Formula	Symmetry	System	Method	Remark	Result	lab value
ScNi5	P6/mmm	-	r2SCAN meta-GGA	-	density of states within about 0.2 eV of the Fermi energy 0.773 states/eV per atom; spin polarization near EF -55.62 %; largest atomic spin magnetic moment 0.515 Bohr magnetons	-
ordered Hf0.25Zr0.75O2	Pmm2, #25	under biaxial strain of +3% in the (010) plane	GGA-PBE	-	a-axis length 3.726 Å; unit-cell edge length b 7.065 Å; c-axis length 5.436 Å; ρ 6.732 g/cc; average nearest-neighbor distance ⟨dNN⟩ 2.060 Å; shortest O nearest-neighbour distance 2.041 Å	-
ordered Na0.5Li0.5NbSe3	R32, #155	-	revPBE	doubtful: it includes the strain energy of another functional's geometry	heat of formation -0.64 eV/atom	-
Sn4SSe3	Cm	-	DFT-LDA	doubtful: it includes the strain energy of another functional's geometry	energy relative to the Pm ordering 0.944 meV/atom	-
MoTaW2	P2/m, #10	+2% [010] uniaxial strain, lateral dimensions fixed	GGA-PBEsol	-	average nearest-neighbor distance ⟨dNN⟩ 2.734 Å; shortest Mo nearest-neighbour distance 2.736 Å; distance from Mo to its farthest first-shell neighbor 2.777 Å	-
Ba3O9Sn2Zr	P4/mmm, #123	-	r2SCAN+rVV10	-	me* 0.26 mₑ	-
tantalum(IV) carbide (TaC)	P63/mmc, #194	-	GGA-PBEsol	-	ρ 12.43 g/cc; average nearest-neighbor distance ⟨dNN⟩ 2.126 Å; a-axis length 3.682 Å; c-axis length 4.392 Å; ⟨d⟩ from the Ta site to its 4 NNs 2.143 Å	TaC (face-centred cubic, Fm-3m): density 14.3 g/cm³
Li5Sb	R32	-	GGA-PBE	-	heat of formation -0.32 eV/atom	-
WMoS3Se	P3m1	-	PET-OMAD-S+D3(BJ) (machine-learned potential)	-	mean atomic volume 16.9 Å^3/atom	-
CuLi	Pm-3m, #221	-	GGA-PBEsol	-	heat of formation 0.08 eV/atom	-
CGe2Si2Sn	Imm2, #44	(001) plane strained biaxially by +2.4%, remaining dimensions unchanged	GGA-PBEsol	doubtful	strain energy per atom 12.19 meV/atom	-
MgO4Sn3	I4mm, #107	-	rev-vdW-DF2	-	mean atomic volume 17.5 Å^3/atom	-
Ge2HfTiO6	P4/mmm	-	GGA-PBEsol	-	ρ 6.270 g/cc; average nearest-neighbor distance ⟨dNN⟩ 2.093 Å; a-axis length 3.973 Å; c-axis length 7.847 Å; ⟨d⟩ from the Ge site to its 12 NNs 2.799 Å	-
Au2CoCuSn4	P2/m, #10	-	r2SCAN meta-GGA	-	density of states within about 0.2 eV of the Fermi energy 0.476 states/eV per atom	-
B4FePt3	Cm, #8	-	r2SCAN meta-GGA	-	magnetic moment per atom 0.12 μB/atom	-
Ag3BrI2	P-3m1	-	HSE06 hybrid DFT	-	computed band gap 1.39 eV	-
ReSe4W	Cm, #8	under biaxial strain of +1.6% in the (100) plane	PBE+D3(BJ)	-	distance from Re to its farthest first-shell neighbor 2.544 Å; perpendicular strain ε⊥ along the (100) normal -1.257 %	-
Te8WZr	P422, #89	[110] axis strained uniaxially by +0.8%	GGA-PBEsol	-	a-axis length 6.499 Å; c-axis length 6.867 Å; ρ 7.421 g/cc; average nearest-neighbor distance ⟨dNN⟩ 2.841 Å; shortest W nearest-neighbour distance 2.829 Å; distance from W to its farthest first-shell neighbor 2.831 Å	-
hexagonal InNi2	P63/mmc, #194	at 2.5 GPa	AM05	doubtful	density of states within about 0.2 eV of the Fermi energy 0.645 states/eV per atom	-
rock-salt ZrN	Fm-3m	-	r2SCAN meta-GGA	-	mean atomic volume 12.1 Å^3/atom	volume 11.99 Å³/atom (diffraction)
Hf3Nb2O10	I4/mmm, #139	-	DFT-LDA	-	density of states within about 0.4 eV of the Fermi energy 0.545 states/eV per atom	-
BrReSb	P-6m2, #187	-	optB88-vdW	-	computed band gap 0.00 eV	-
BiCd2Cl	R-3m, #166	-	PET-OMat-S (machine-learned potential)	-	heat of formation -0.28 eV/atom	-
lutetium orthotantalate (LuTaO4)	P-4m2, #115	-	GGA-PBE	doubtful	c-axis length 5.396 Å; ⟨d⟩ from the Lu site to its 4 NNs 2.147 Å	-